First-principles data

Q: What does r2SCAN+U give for FeCl$_2$ in I-42d, #122?
A: The largest atomic moment is 3.50 μB, the magnetisation is 0.00 T and the lead of parallel spins over the best other order is -26 meV per magnetic atom.
When FeCl2 (phase not stated) is measured, the saturation magnetisation is 0.758 T (single crystal, along c, 1.3 K, field-induced saturation of a metamagnet). When FeCl2 (rhombohedral, R-3m) is measured, the ordered moment is 4.5 μB (for Fe, neutron diffraction).

Task: estimate the r²SCAN result for GaCuBr$_4$ in P-42c, #112.
Answer: volume 29.1 Å³ per atom

Task: estimate the r2SCAN+U result for CoK$_2$GeO$_4$ in I-4, #82.
Answer: volume 15.1 Å³ per atom

Q: What does an optimally tuned hybrid give for ScNaS$_2$ in R-3m, #166?
A: The computed band gap is 3.36 eV.

Task: estimate the r²SCAN result for V$_2$NaSe$_2$F in I4mm, #107.
Answer: computed least direct gap 1.95 eV

Q: What does r²SCAN give for CdCoLa$_4$ in F-43m, #216?
A: The density is 6.94 g/cm³, the energy above competing phases is 0 meV/atom, the cohesive energy is 3.74 eV/atom and the states at Fermi level is 0.79 per eV per atom.

Q: What does PBEsol+U+V (U and V by linear response) give for MnCoAc$_2$O$_6$ in C2/m, #12 (element: Co)?
A: The largest moment of an atom by PBEsol+U+V is 2.95 μB.

Task: estimate the r2SCAN+D4 result for TiLi$_4$S$_4$ in P6$_3$mc, #186.
Answer: volume 18.4 Å³ per atom

Q: What does r2SCAN+U give for FeTi2O6 in P42/mnm?
A: The largest atomic moment is 3.39 μB, the magnetisation is 0.00 T and the lead of parallel spins over the best other order is -6 meV per magnetic atom.

Task: estimate the r²SCAN result for beta-Rh$_2$O$_3$.
Answer: electronic permittivity by r2SCAN 14.47

Q: What does r²SCAN give for InPt$_2$Y in R-3m, #166 (without spin polarization)?
A: The formation energy is -1.00 eV per atom.

Q: What does r²SCAN give for Ba2Ni2O5 in C2?
A: The volume is 13.9 Å³ per atom.

Task: estimate the r2SCAN+U result for CrK$_2$RbO$_4$ in I-42m, #121.
Answer: formation energy -1.95 eV per atom

Q: What does r²SCAN give for Pt$_2$FeMn in P4/mmm, #123?
A: The formation energy is -0.54 eV per atom.

Task: estimate the r²SCAN result for Si$_3$O$_5$F$_2$ in Ama2, #40.
Answer: computed band gap 6.86 eV

Q: What does HSE06 give for Tl$_2$CO$_3$ in R32, #155?
A: The computed band gap is 3.52 eV.

Q: What does r2SCAN+U give for V$_2$MgO$_4$ in Ama2, #40?
A: The largest atomic moment is 1.46 μB, the magnetisation is 0.00 T and the lead of parallel spins over the best other order is -111 meV per magnetic atom.
As measured, V2MgO4 (tetragonally distorted spinel, I-4m2) has an ordered moment of 0.47 μB (for V, neutron diffraction).

Q: What does HSE06 give for VCaHO$_2$ in I4/mcm, #140?
A: The computed band gap is 2.36 eV.

Task: estimate the r2SCAN+rVV10 result for AuCsO in I4/mmm, #139.
Answer: density 7.35 g/cm³, energy above competing phases -60 meV/atom and cohesive energy 3.43 eV/atom
Experimentally, AuCsO (tetragonal, KAgO type, I-4) has a density of 7.26 g/cm³ (directly measured density).

Q: What does r²SCAN give for LiMgZrRh in F-43m?
A: The net magnetic moment is 0.00 μB per atom.

Task: estimate the r2SCAN+rVV10 result for MnCoPN$_3$ in P2$_1$, #4.
Answer: density 4.94 g/cm³, energy above competing phases -16 meV/atom and cohesive energy 4.91 eV/atom

Task: estimate the r2SCAN+D4 result for SCl$_3$F$_3$ in I-4, #82.
Answer: density 2.16 g/cm³

Task: estimate the PBE result for Cr4CN3 in P-6m2.
Answer: net magnetic moment 0.00 μB per atom

Q: What does PBE give for CsLaNb2O7 in P4/mmm?
A: The formation energy is -2.83 eV per atom.